We ran rev-vdW-DF2 on Al2B3N4P (Cm) (pressurized to 3 GPa) and found that its volume is 10.7 Å³ per atom.
We ran DFT (PBE) on SrCd (Pm-3m) and found that its volume is 33.7 Å³ per atom. In the lab, it shows a volume of 32.07 Å³/atom (diffraction).
We ran DFT (PBE) on body-centered cubic W and found that its volume is 16.1 Å³ per atom. When it is measured, the volume is 15.85 Å³/atom (298 K, diffraction).
When Ga2AlPAs2 (Imm2) (uniaxial [001] strain of -1.2%) is calculated with DFT-LDA, the volume is 21.5 Å³ per atom.